Simulation summary

- Ti3TeO5 (P31m): LDA+U V/N 16.1 Å³/atom
- ordered PtS1.75Te0.25 (R3m): r²SCAN V/N 21.8 Å³/atom
- Fe3As2 (P-3m1): SevenNet-0 (machine-learned potential) V/N 13.7 Å³/atom
- γ-triphosphorus pentanitride (Imm2), -3% [100] uniaxial strain: r²SCAN V/N 9.1 Å³/atom; vs lab value: unstrained P3N5 (Imm2): volume 9.25 Å³/atom (diffraction)
- HfWGe2Si2 (P4mm): revTPSS V/N 15.2 Å³/atom
- BaLa3Al8 (P3m1): TM V/N 22.6 Å³/atom
- HfMoP (P-62m): BEEF-vdW V/N 15.7 Å³/atom
- trigonal silver fulminate (AgNCO) (R-3), at 12 GPa: GGA-PBEsol V/N 12.3 Å³/atom; vs lab value: AgNCO (R-3) at ambient pressure: volume 16.27 Å³/atom (diffraction)